Ti6MnSb2 (P-62m) / PET-OMat-S (machine-learned potential) / bulk modulus: 116 GPa
Pt6GaSn (Fm-3m), pressurized to 6 GPa / r²SCAN / lattice parameter a: 7.881 Å / mass per unit volume: 18.44 g/cc / mean nearest-neighbour distance: 2.786 Å / shortest Pt nearest-neighbour distance: 2.786 Å / first-shell Pt bond distance (max.): 2.786 Å / (V − V_0)/V_0: -2.396 %
Nb2Ir2GaBi (I-42d) / GGA-PBEsol (remark: without LO-TO splitting) / highest phonon wavenumber at q = 0 (without LO–TO splitting): 246 1/cm
UPd2Al3 (P6/mmm) / GGA-PBEsol (remark: not the ground state) / lattice parameter a: 5.314 Å / unit-cell edge length c: 4.186 Å / mass per unit volume: 8.627 g/cc / mean nearest-neighbour distance: 2.674 Å; vs experiment: a = 5.369, c = 4.19 Å (295 K, neutron powder diffraction)